* Ba2IrCu (R3m): DFT-HSE06 average DOS within approximately ±0.2 eV of the Fermi level 0.343 states/eV per atom, average v$_{F}$ 3.664 10⁵ m/s
* Zr$_{5}$Pt$_{3}$ (P$\bar{4}$m2): EAM (force field) volume 21 Å³/atom
* Ga4AlP3As2 (R3m): DFT-r2SCAN volume 21 Å³/atom
* Hf$_{3}$GeC (Cmcm): DFT-r2SCAN wavenumber of the lowest-lying optical phonon at the Brillouin zone centre (negative if imaginary) 93.70 1/cm
* NaGeSb (P6$_{3}$mc): DFT-HSE06 theoretical direct band gap 0.973 eV
* SrHfO$_{3}$ (Cmcm), ε$_{biax}$ = +2% in the (001) plane, all other strains zero: DFT-r2SCAN wavenumber of the lowest-lying optical phonon at the Brillouin zone centre (negative if imaginary) -71.30 1/cm, relative permittivity ε$_{r}$ (electronic contribution, averaged over directions) 4.073, polarization-averaged long-wavelength refractive index 2.018
* perovskite BiInO$_{3}$ (Pna2$_{1}$), biaxial ε$_{∥}$ = +0.5%, (010) plane: DFT-HSE06 wavenumber of the lowest-lying optical phonon at the Brillouin zone centre (negative if imaginary) 32.53 1/cm
* Ba$_{3}$OS$_{2}$ (P$\bar{3}$m1): DFT-HSE06 a 4.302 angstrom, cell length c 10.66 angstrom, calculated density 4.781 g/cm³, average distance from each atom to its closest neighbor 3.017 angstrom, average nearest-neighbor distance around Ba (CN = 6) 3.059 angstrom
* TaRuNiCu (I$\bar{4}$m2): MACE-MPA-0 (machine-learned potential) volume 14 Å³/atom
* In$_{5}$N$_{3}$P$_{2}$ (R$\bar{3}$m): PET-OMat-S (machine-learned potential) second-order elastic constant C$_{44}$ 57.05 GPa, Poisson's ratio (Hill) 0.325, aggregate compressional wave velocity V$_{P}$ 4.858 km/s, polycrystalline transverse sound velocity 2.473 km/s, Θ$_{D}$ (elastic) 326.6 K
* ordered Zr$_{0.5}$Hf$_{0.5}$N (Pmmn): PET-MAD-S 1.6 (machine-learned potential) wavenumber of the lowest-lying optical phonon at the Brillouin zone centre (negative if imaginary) 105.6 1/cm
* ScCdGaAl (Pmmm), in the ScZnGaAl lattice: DFT-PBEsol (remark: without LO-TO splitting) highest-frequency Γ mode without LO–TO splitting 336 1/cm
* In2AlGaS4 (I-42m), on the lattice of In2AlGaSe4: DFT-r2SCAN wavenumber of the lowest-lying optical phonon at the Brillouin zone centre (negative if imaginary) -33.73 1/cm
* RuRh$_{2}$Pt (I$\bar{4}$m2), [001] axis strained uniaxially by +1.5%: r²SCAN+rVV10 volume 14 Å³/atom
* Mn2RhB2 (Cmmm): DFT-PBEsol volume 9 Å³/atom
* Pd$_{4}$Au$_{4}$Ge (I4/mmm): DFT-PBEsol average DOS within approximately ±0.2 eV of the Fermi level 0.407 states/eV per atom, isotropic shear modulus μ (Hill approximation) 38.39 GPa, Hill-averaged Young's modulus 107.3 GPa, second-order elastic constant C$_{11}$ 270.5 GPa, second-order elastic constant C$_{12}$ 121.7 GPa, second-order elastic constant C$_{13}$ 150.7 GPa
* NaMoGa$_{2}$F$_{6}$ (Fm$\bar{3}$m): SevenNet-0 (machine-learned potential) (remark: without LO-TO splitting) highest-frequency Γ mode without LO–TO splitting 482 1/cm
* Zr$_{2}$TiNb$_{6}$ (Fmmm), P = 3 GPa: HSEsol theoretical E$_{gap}$ 0.0 eV
* HP-Bi2O3 (P31c), -1.6% biaxial strain in the (0001) plane: DFT-HSE06 volume 16 Å³/atom [measured: unstrained Bi2O3 (P-421c): volume = 16.91 Å³/atom (diffraction)]
* CaHgO2 (P63/mmc): r²SCAN+D3(BJ)-ATM conduction-band effective mass 0.59 m_e
* PdPt$_{5}$ (C2/m): DFT-HSE06 formation energy from the elements 0.0 eV/atom
* Cd5Se4Te (R3m): DFT-r2SCAN wavenumber of the lowest-lying optical phonon at the Brillouin zone centre (negative if imaginary) 22.07 1/cm
* FrPtCl$_{5}$F (Cm): DFT-PBEsol (remark: doubtful: the cell and its end members may not have kept one structure) enthalpy of mixing ΔH$_{mix}$ from the R$\bar{3}$m end members FrPtF$_{6}$ and FrPtCl$_{6}$ -4.485 meV/atom
* ordered Mg$_{0.4}$Cd$_{0.6}$S (R$\bar{3}$m), ε$_{biax}$ = +2% in the (10$\bar{1}$0) plane, all other strains zero: DFT-PBEsol (remark: doubtful) static relative permittivity 30